LaRh3B2 (P6/mmm): theory against experiment

Lattice constant c: calculated: r²SCAN 3.141 Å; GGA-PBEsol 3.124 Å | experiment: 3.139 Å (hexagonal kagome-layered structure, powder X-ray diffraction refinement)